Simulation summary

Measurements on unstrained MgTa2O6 (P42/mnm) find a volume of 11.38 Å³/atom (diffraction). trirutile MgTa₂O₆ (-3% equibiaxial strain in (001)) was studied in DFT-r2SCAN, where its volume per atom equals 11 Å³ per atom.